Simulation summary

When scandium indium chloride (ScIn2Cl5) [C2/c] is calculated with HSE, the calculated least direct gap is 3.09 eV.
We ran HSE on Cs2Cu2ZrSe4 [C222] and found that its calculated least direct gap is 2.97 eV.
We ran HSE on ErBO3 [C2/c] (remark: 4f levels left out) and found that its calculated least direct gap is 7.45 eV.
When Cu2ZnSnS4 [I-4] is calculated with HSE, the calculated least direct gap is 1.43 eV, the calculated band gap with spin-orbit coupling is 1.43 eV, the density is 4.51 g/cm³ and the energy above competing phases is -19 meV/atom. As measured, it has a density of 4.404 g/cm³ (single crystal).
When Sr3CuNb2O9 [C2/m] is calculated with HSE, the calculated least direct gap is 4.14 eV and the calculated band gap with spin-orbit coupling is 3.92 eV.
We ran r2SCAN+rVV10 on La2ZnO4 [Cmce] and found that its calculated least direct gap is 1.84 eV.
When K3SiTe3 [C2/m] is calculated with HSE, the calculated least direct gap is 2.88 eV.
When Ag2HgGeS4 [Pc] is calculated with HSE, the calculated least direct gap is 1.58 eV, the calculated band gap with spin-orbit coupling is 1.57 eV, the density is 5.47 g/cm³ and the energy above competing phases is -15 meV/atom. When Ag2HgGeS4 (orthorhombic) is measured, the density is 5.629 g/cm³ (X-ray density).
We ran HSE on Cu3Ga3SiSe8 [P-4] and found that its calculated least direct gap is 1.98 eV and its calculated band gap with spin-orbit coupling is 1.90 eV.
We ran r2SCAN+U on AgCrO4 [P-1] and found that its calculated least direct gap is 0.65 eV and its calculated band gap with spin-orbit coupling is 0.59 eV.
We ran HSE on Cs3Cu3P2 [R-3m] and found that its calculated least direct gap is 2.04 eV.
When Ca4PBr5 [C2/m] is calculated with HSE, the calculated least direct gap is 2.97 eV.
When bismuth niobium oxide (BiNbO4) [Pnna] is calculated with r2SCANh, the calculated least direct gap is 4.37 eV, the calculated band gap with spin-orbit coupling is 4.07 eV, the density is 7.29 g/cm³ and the energy above competing phases is -43 meV/atom. In experiments on it, the optical gap is 3.08 eV (at an unstated temperature, by diffuse reflectance, on a polycrystal). In experiments on BiNbO4 (P-1), the band gap is 3.36 eV (powder, diffuse reflectance). In experiments on BiNbO4 (phase not stated), the density is 7.297 g/cm³ (from XRD lattice parameters).
We ran r2SCANh on NaGaGe2O6 [C2/c] and found that its calculated least direct gap is 4.92 eV, its calculated band gap with spin-orbit coupling is 4.68 eV, its density is 4.90 g/cm³ and its energy above competing phases is -8 meV/atom.
When titanium vanadium oxide (TiVO3) [R-3] is calculated with r2SCAN+U, the calculated least direct gap is 1.24 eV.
When calcium indium oxide (CaIn2O4) [P2_1/c] is calculated with r2SCANh, the calculated least direct gap is 2.70 eV, the density is 5.72 g/cm³ and the energy above competing phases is 152 meV/atom. As measured, CaIn2O4 (orthorhombic, Pnma) has a band gap of 3.88 eV (powder, diffuse reflectance).
When orthorhombic Sc2W3O12 is calculated with HSE, the calculated least direct gap is 5.85 eV, the calculated band gap with spin-orbit coupling is 5.76 eV, the density is 4.37 g/cm³ and the energy above competing phases is -56 meV/atom. Experiment gives it a density of 4440 kg/m³.
We ran HSE on beta-CdP2 [P4_32_12] and found that its calculated least direct gap is 2.30 eV. Experimentally, it has a band gap of 2.06 eV (single crystal, 300 K).
We ran HSEsol on spinel ZnFe2O4 [Fd-3m] and found that its calculated least direct gap is 2.85 eV, its density is 5.46 g/cm³ and its energy above competing phases is 4 meV/atom. When ZnFe2O4 (Fd-3m) is measured, the smallest direct gap is 2.3 eV (spinel, optical) and the density is 5.21 g/cm³ (franklinite).
When double perovskite Ca2MgWO6 is calculated with HSE, the calculated least direct gap is 4.96 eV and the calculated band gap with spin-orbit coupling is 4.80 eV.
When Cu3Co3Te2O12 [R-3] is calculated with r2SCAN+U, the calculated least direct gap is 1.59 eV and the calculated band gap with spin-orbit coupling is 1.53 eV.
When NdBi2O4Cl [P4/mmm] is calculated with HSE (remark: 4f levels left out), the calculated least direct gap is 2.65 eV.
When nickel scandium bromide (NiSc7Br12) [R-3] is calculated with HSE, the calculated least direct gap is 1.09 eV.
We ran r²SCAN on magnesium mercury cadmium sulfide (MgHg2CdS4) [I-42m] and found that its calculated least direct gap is 1.13 eV.
We ran HSE on lanthanum tungsten oxide (La6WO12) [R-3] and found that its calculated least direct gap is 4.63 eV.
We ran HSE on pyrite-type CdO2 and found that its calculated least direct gap is 3.19 eV and its calculated band gap with spin-orbit coupling is 3.15 eV.
We ran HSE on LiCuO [I4/mmm] and found that its calculated least direct gap is 2.99 eV.
We ran HSE on Sn4Se3S [Pm] and found that its calculated least direct gap is 1.35 eV. In experiments on Sn4Se3S (alloy, Pnma), the band gap is 0.99 eV (77 K).
We ran r²SCAN on hafnium zirconium oxide (Hf3ZrO8) [I-42m] and found that its calculated least direct gap is 5.06 eV.
When aluminum technetium chloride (Al2TcCl6) [Fm-3m] is calculated with HSE, the calculated least direct gap is 2.26 eV.
We ran HSE on MgZnGe2As4 [I-4] and found that its calculated least direct gap is 1.22 eV.
When cadmium zinc selenide (Cd2ZnSe3) [Cc] is calculated with HSE, the calculated least direct gap is 1.69 eV, the calculated band gap with spin-orbit coupling is 1.55 eV, the density is 5.43 g/cm³ and the energy above competing phases is 7 meV/atom. In experiments on Cd2ZnSe3 (alloy, P63mc), the band gap is 1.99 eV (295 K, photoluminescence).